BEEF-vdW run on HfTi3CN3 [Pm-3m] finished: volume per atom = 10 Å^3/atom
DFT-PBEsol run on Sr2Ag [#140] finished: volume per atom = 36 Å^3/atom
PET-OMat-S (machine-learned potential) run on Au2SnSb [#166] (remark: doubtful: it relaxed to a cell whose proportions differ from the given one's by over 8%) finished: volume per atom = 24 Å^3/atom
MACE-MPA-0+D3(BJ) (machine-learned potential) run on SnPtS3Se [#8], uniaxially strained by +3% along [001] finished: volume per atom = 21 Å^3/atom
DFT-r2SCAN run on 2H delafossite CuGaO2 finished: volume per atom = 11 Å^3/atom [experimental value: CuGaO2 (R-3m): volume 11.32 Å³/atom (diffraction)]
DFT-r2SCAN run on ScAu4 [#87] finished: volume per atom = 18 Å^3/atom
rVV10 run on CaMgIn2I6 [#6] finished: volume per atom = 39 Å^3/atom
BEEF-vdW run on RuO4 [#15], pressure: 6 GPa finished: volume per atom = 14 Å^3/atom